With TM, we obtain for Li<sub>3</sub>O<sub>4</sub>Pu in I4/mmm, No. 139 a highest spin magnetic moment among all atomic sites of 3.282 μ_B.
With HSE, we obtain for SiSn<sub>2</sub>Ti<sub>3</sub>Zr<sub>3</sub> in P-62m, No. 189 a density of states within about 0.2 eV of the Fermi energy of 0.319 states/eV per atom.
With MS0, we obtain for Nb2Rh2InSb in I-42d a formation enthalpy of -0.55 eV per atom.
Calculations on FeHfPd<sub>6</sub> in P4/mmm, No. 123 (-1.6% (001) biaxial strain) with r2SCAN+rVV10 yield an average volume per atom of 14.7 Å³ per atom.
Calculations on HfN<sub>4</sub>RuTiZr in P2/m, No. 10 with TPSS yield a density of states within about 0.2 eV of the Fermi energy of 0.661 states/eV per atom.
Calculations on ZnIn3AsTe4 in P1 (P1 order with 39% unlike pairs) with r²SCAN yield a formation enthalpy of -0.47 eV per atom.
Calculations on C<sub>5</sub>H<sub>3</sub>Cl<sub>2</sub>HgI<sub>2</sub>P in C2/c, No. 15 with rVV10 yield a theoretical min. direct gap of 1.734 eV.
With CHGNet 0.3.0 (machine-learned potential), we obtain for CoLa<sub>2</sub>MgO<sub>6</sub> in R-3, No. 148 (ε_[0001] = -0.8%, uniaxial) an average volume per atom of 11.7 Å³ per atom.
With LDA, we obtain for Sn3Te4 in R-3m (+0.75% biaxial strain in the (0001) plane) an average volume per atom of 31.0 Å³ per atom.
Calculations on Co<sub>5</sub>Ti in F-43m, No. 216 with PBEsol+DMFT yield a maximum PM-phase persistent d-shell moment of 1.381 μ_B, a max. d-shell μ<sub>inst</sub> of 1.780 μ_B and an effective mass enhancement of 2.756.
With GGA-PBEsol, we obtain for BiCd<sub>2</sub>GeP<sub>3</sub>Si in P1, No. 1 a harmonic mean of the directional hole effective masses of 0.129 m_0.
With revM06, we obtain for silicon tetrabromide (SiBr<sub>4</sub>) in I-43m, No. 217 a theoretical electronic band gap of 7.25 eV.
With HSE, we obtain for AlP in P63/mmc a density of states within about 0.2 eV of the Fermi energy of 0.046 states/eV per atom.
Experiment gives Ga2Se3 (Cc) a = 6.66 Å (diffraction structure determination, on the paper's own axes). Calculations on beta-Ga2Se3 in Cc (-2% uniaxial strain along [001]) with r²SCAN yield a unit-cell parameter a of 6.690 Å, a unit cell dimension b of 11.91 Å, a unit-cell parameter c of 6.557 Å, a D<sub>calc</sub> of 5.020 g/cm³, a mean nearest-neighbor separation of 2.380 Å and a shortest Se–neighbor distance in the first coordination shell of 2.336 Å.
With GGA-PBEsol, we obtain for Ca<sub>2</sub>SiTe<sub>4</sub> in Imma, No. 74 (Imma-ordered, unlike-pair fraction 46%) a density of states within about 0.4 eV of the Fermi energy of 0.436 states/eV per atom and an energy relative to the Cmmm ordering of 121.7 meV/atom.
Calculations on O<sub>8</sub>PbS<sub>2</sub>Zn in P-3, No. 147 with GGA-PBEsol yield a formation enthalpy of -1.53 eV per atom.
In experiments on SrCl2 (Fm-3m), the volume is 28.30 Å³/atom (diffraction). Calculations on SrCl2 in R-3m with LDA (remark: doubtful: it relaxed to a cell whose proportions differ from the given one's by over 8%) yield an average volume per atom of 27.3 Å³ per atom.
Calculations on C14H8S6 in P21/c with HSE06+D3(BJ) (remark: doubtful: the cell isn't fully relaxed) yield a lowest optical-branch frequency at the BZ center (negative for an imaginary mode) of 14.65 1/cm.
Calculations on AgInSSe in R3m, No. 160 with HSEsol yield a theoretical min. direct gap of 0.572 eV.
Calculations on MgOSc<sub>2</sub> in R-3m, No. 166 with SevenNet-l3i5 (machine-learned potential) yield an elastic modulus C<sub>44</sub> of 41.57 GPa, a Voigt-Reuss-Hill Poisson ratio ν<sub>VRH</sub> of 0.318, a polycrystalline P-wave velocity of 7.551 km s⁻¹, a v<sub>t</sub> (polycrystal) of 3.902 km s⁻¹ and a Θ<sub>D</sub> (elastic) of 503.1 K.
Calculations on C<sub>2</sub>SiSn in Pmm2, No. 25 with GGA-PBEsol yield an average volume per atom of 14.6 Å³ per atom.
Calculations on a freestanding sheet of Bi<sub>2</sub>Ge<sub>2</sub>Se<sub>5</sub> (+0.5% in-plane biaxial strain) with r²SCAN yield a CBM effective mass of 0.13 m_0.
With r²SCAN, we obtain for Co<sub>2</sub>Fe<sub>2</sub>Pd<sub>3</sub> in R3m, No. 160 a density of states within about 0.2 eV of the Fermi energy of 0.643 states/eV per atom, a spin polarisation of the electronic states near the Fermi level of -53.88 % and a highest spin magnetic moment among all atomic sites of 3.176 μ_B.
Calculations on C<sub>10</sub>H<sub>22</sub>MnN<sub>4</sub>O<sub>16</sub>P<sub>4</sub> in P-1, No. 2 with rVV10 yield a lowest optical-branch frequency at the BZ center (negative for an imaginary mode) of 53.70 1/cm.
With HSE, we obtain for Ba<sub>5</sub>S<sub>6</sub>Sn in C2/m, No. 12 (-1.5% (100) biaxial strain) a unit-cell parameter a of 7.823 Å, a unit cell dimension b of 13.21 Å, a unit-cell parameter c of 7.617 Å, a D<sub>calc</sub> of 4.453 g/cm³, a mean nearest-neighbor separation of 3.086 Å and a shortest Ba–neighbor distance in the first coordination shell of 3.126 Å.
With LAK, we obtain for MgSc3O in Cmmm (remark: doubtful: it includes the strain energy of another functional's geometry) a formation enthalpy of -1.30 eV per atom.
Calculations on CoFe<sub>3</sub>Ni<sub>12</sub> in P4/mmm, No. 123 with r²SCAN yield an average volume per atom of 10.8 Å³ per atom.
Calculations on Ag<sub>8</sub>Ti<sub>5</sub>V in Cmmm, No. 65 with BEEF-vdW (remark: not the ground state) yield a theoretical electronic band gap of 0.00 eV.
With v2-sregTM, we obtain for As<sub>2</sub>Na<sub>2</sub>OSc<sub>2</sub> in I4/mmm, No. 139 (ε_[001] = +3.6%, uniaxial) a density of states within about 0.2 eV of the Fermi energy of 0.079 states/eV per atom.
Calculations on Nb<sub>4</sub>Ti in I4/m, No. 87 (in the unit cell of TiMo<sub>4</sub>) with optPBE-vdW yield a density of states within about 0.2 eV of the Fermi energy of 1.453 states/eV per atom.
Measurements on FeN (P63/mmc) find a bulk modulus of 185 GPa (single crystal, single-crystal synchrotron XRD in a diamond anvil cell). With GGA-PBEsol, we obtain for iron mononitride (FeN) in I4/mmm, No. 139 a bulk modulus B<sub>0</sub> of 250 GPa.
Calculations on AlBGa<sub>3</sub>N<sub>5</sub> in R3m, No. 160 with HSE yield a theoretical min. direct gap of 3.787 eV and a harmonic mean of the directional hole effective masses of 0.577 m_0.